DFT results

When Be [P63/mmc] is calculated with DFT (PBE), the density of states within about 0.2 eV of the Fermi level is 0.060 states/eV per atom, the shear modulus (Hill average) is 157.2 GPa, the Young's modulus (Hill average) is 332.2 GPa, the elastic constant C11 is 316.1 GPa, the elastic constant C12 is 31.99 GPa and the elastic constant C13 is 13.16 GPa. Experiment gives it a shear modulus of 145 GPa (polycrystal, high-purity block, ultrasonic), a Young's modulus of 310 GPa (fibre), a C11 of 299.4 GPa (hexagonal, single crystal, 75 K), a C12 of 26.7 GPa (hcp, single crystal, 298 K) and a C13 of 14 GPa (hcp, single crystal, 298 K).
When rocksalt scandium monosulfide ([110] axis strained uniaxially by +0.75%) is calculated with r2SCAN meta-GGA, the density of states within about 0.2 eV of the Fermi level is 0.517 states/eV per atom, the mean Fermi velocity is 7.444 10⁵ m/s, the energy relative to the unstrained cell is 0.409 meV/atom and the uniaxial stress, positive in tension is 0.963 GPa.
When CaCd$_{2}$Sb$_{2}$ (calcium cadmium antimonide) [P$\bar{3}$m1] is calculated with DFT (PBEsol), the elastic constant C44 is 14.10 GPa, the Poisson's ratio (Hill average) is 0.310, the longitudinal speed of sound in a polycrystal is 3.427 km/s, the transverse speed of sound in a polycrystal is 1.799 km/s and the elastic Debye temperature is 197.4 K.
We ran GFN1-xTB (tight binding) on SnSi$_{3}$ (tin silicide) [P3m1] (under biaxial strain of -1% in the (0001) plane) and found that its volume is 23.8 Å³/atom.
We ran GFN1-xTB (tight binding) on zincblende boron phosphide (sheared by +1.12% between the [110] and [001] axes) (remark: doubtful) and found that its mean electron mass is 0.52 m_e. In the lab, unstrained BP (zincblende, F-43m) shows an electron mass of 0.67 m_e (300 K).
When intermetallic Mg$_{4}$Ag$_{3}$Au [Im$\bar{3}$m] is calculated with DFT (PBE), the energy of formation is -0.35 eV/atom.
We ran GW (G0W0@PBE) on delafossite CuGaO2 [R-3m] and found that its theoretical smallest direct gap is 3.049 eV. Experiment gives CuGaO2 (Pna21) a band gap of 1.47 eV (powder, diffuse reflectance absorption edge).
When Ba$_{3}$MgS$_{4}$ (barium magnesium sulfide) [Pm$\bar{3}$m] is calculated with PET-OMAD-S (machine-learned potential), the bulk modulus is 48 GPa.
We ran DFT (PBE) on rocksalt magnesium oxide and found that its volume is 9.6 Å³/atom. Measurements on MgO (Fm-3m) find a volume of 9.34 Å³/atom (296 K, diffraction).
When B2 ZnY [Pm$\bar{3}$m] ([001] axis strained uniaxially by -3%) is calculated with DFT (PBEsol), the lowest optical phonon at the zone centre (negative if imaginary) is 148.6 cm⁻¹.
When GaYN$_{2}$ (gallium yttrium nitride) [P$\bar{4}$m2] is calculated with PET-OMAD-S (machine-learned potential), the bulk modulus is 136 GPa.
When Zr2TaSbN4 [P-6m2] is calculated with DFT (PBEsol) (remark: without LO-TO splitting), the top optical phonon is 676 cm-1.